First-principles data

revPBE gives cubic NiFe (space group No. 221) a volume of 12 Å^3/atom. In experiments on NiFe (P4/mmm), the volume is 11.49 Å³/atom (diffraction).